Computed values

ordered Cd$_{0.25}$Mg$_{0.75}$S$_{0.25}$Te$_{0.75}$ (Pmm2) was studied in PET-MAD-S 1.6 (machine-learned potential), where its ΔH$_{f}$ equals -1.08 eV/atom.

MoN$_{3}$W$_{2}$ (Immm) was studied in MACE-MPA-0 (machine-learned potential), where its ΔH$_{f}$ equals 0.01 eV/atom.

ordered Si$_{0.25}$Sn$_{0.25}$Ge$_{0.5}$O$_{2}$ (P2/m) was studied in DFT-PBEsol, where its ΔH$_{f}$ equals -1.97 eV/atom.

Within AM05, Ba$_{2}$F$_{3}$N$_{3}$Ru$_{2}$ (Fmm2) (remark: doubtful: it includes the strain energy of another functional's geometry) is found to have a ΔH$_{f}$ of -1.30 eV/atom.

Within DFT (LDA), TiMo2N3 (P63/mmc) (remark: doubtful: it includes the strain energy of another functional's geometry) is found to have a ΔH$_{f}$ of -1.22 eV/atom.

Within rev-vdW-DF2, SbBN2 (P-6m2) is found to have a ΔH$_{f}$ of 1.46 eV/atom.

Co$_{2}$HfSc (Pm$\bar{3}$m) was studied in DFT-PBE, where its ΔH$_{f}$ equals -0.41 eV/atom.

Within r2SCAN+rVV10, CrO$_{6}$W (Pm) is found to have a ΔH$_{f}$ of -1.91 eV/atom.

ordered HgTe$_{0.5}$S$_{0.5}$ (R$\bar{3}$m) was studied in DFT-PBEsol (remark: doubtful: it includes the strain energy of another functional's geometry), where its ΔH$_{f}$ equals -0.01 eV/atom.

ordered ZnS$_{0.8}$Te$_{0.2}$ (R3m) was studied in r2SCAN+D4 (remark: doubtful: it includes the strain energy of another functional's geometry), where its ΔH$_{f}$ equals -0.88 eV/atom.

Within DFT-PBEsol, CSiTaW (R3m) (remark: doubtful: it includes the strain energy of another functional's geometry) is found to have a ΔH$_{f}$ of -0.19 eV/atom.

Within PET-OMAD-S (machine-learned potential), B13Si2 (R-3m) is found to have a ΔH$_{f}$ of 0.26 eV/atom.

ordered HfSn$_{0.5}$Ge$_{0.5}$O$_{4}$ (Cm) was studied in DFT-r2SCAN, where its ΔH$_{f}$ equals -2.77 eV/atom.

Within DFT (LDA), AlAs$_{3}$BGa (P6$_{3}$mc) (remark: doubtful: it includes the strain energy of another functional's geometry) is found to have a ΔH$_{f}$ of 0.16 eV/atom.

HfRu$_{6}$Si$_{4}$Sr (P6/mmm) was studied in revTPSS (remark: doubtful: it includes the strain energy of another functional's geometry), where its ΔH$_{f}$ equals -0.43 eV/atom.

Pb3In2S6 (P3m1) was studied in PET-OMat-S (machine-learned potential) (remark: doubtful: it includes the strain energy of another functional's geometry), where its ΔH$_{f}$ equals -0.39 eV/atom.

Within DFT-PBE, C$_{5}$Ge$_{2}$Si$_{4}$Sn$_{3}$ (Cm) (remark: doubtful: it includes the strain energy of another functional's geometry) is found to have a ΔH$_{f}$ of 0.40 eV/atom.

Within DFT-r2SCAN, O$_{5}$SnW (Pm) is found to have a ΔH$_{f}$ of -1.96 eV/atom.

Within DFT-PBE, O$_{6}$SnSr$_{2}$Ti (C2/m) is found to have a ΔH$_{f}$ of -2.66 eV/atom.

When ZnCl2 (Pna21) is measured, the formation enthalpy is -415.1 kJ/mol (at 298 K). zinc dichloride (Pnnm) was studied in DFT (LDA), where its ΔH$_{f}$ equals -1.26 eV/atom.

Within DFT-PBEsol, a sheet of Re3S4Se2 is found to have a ΔH$_{f}$ of -0.31 eV/atom.

Within DFT (LDA), HfMoSi2 (Pmm2) is found to have a ΔH$_{f}$ of -0.40 eV/atom.

Within DFT-PBEsol, O$_{8}$ScTa$_{2}$Y (C2) (remark: doubtful: it includes the strain energy of another functional's geometry) is found to have a ΔH$_{f}$ of -3.29 eV/atom.

Within PBE+D3(BJ), ordered Mg$_{0.5}$Zn$_{0.5}$Br$_{2}$ (P2/m) is found to have a ΔH$_{f}$ of -1.37 eV/atom.

Within DFT-PBE, NdBi2O4Br (P4/mmm) is found to have a ΔH$_{f}$ of -1.97 eV/atom.

AgCo$_{3}$Li$_{3}$O$_{6}$ (P1) was studied in PBE+U, where its ΔH$_{f}$ equals -1.46 eV/atom.

Within DFT-PBEsol, Ga4AsSb3 (P3m1) (remark: doubtful: it includes the strain energy of another functional's geometry) is found to have a ΔH$_{f}$ of -0.13 eV/atom.

Within revTPSS, Y3GeN3O2 (Fmm2) (remark: doubtful: it includes the strain energy of another functional's geometry) is found to have a ΔH$_{f}$ of -1.92 eV/atom.

As$_{2}$NiS$_{6}$ (P$\bar{3}$1m) was studied in DFT-PBE, where its ΔH$_{f}$ equals 0.22 eV/atom.

In experiments on In2O3 (Ia-3), the formation enthalpy is -930.9 kJ/mol (298 K). indium(III) oxide (Pbcn) was studied in DFT-PBEsol (remark: doubtful: it includes the strain energy of another functional's geometry), where its ΔH$_{f}$ equals -1.64 eV/atom.

Within PBE+SOC, ordered Ta$_{0.5}$Nb$_{0.5}$ (Cmmm) is found to have a ΔH$_{f}$ of 0.00 eV/atom.

ordered Ta$_{0.5}$Nb$_{0.5}$N (Imm2) was studied in PET-OMAD-S (machine-learned potential), where its ΔH$_{f}$ equals -1.36 eV/atom.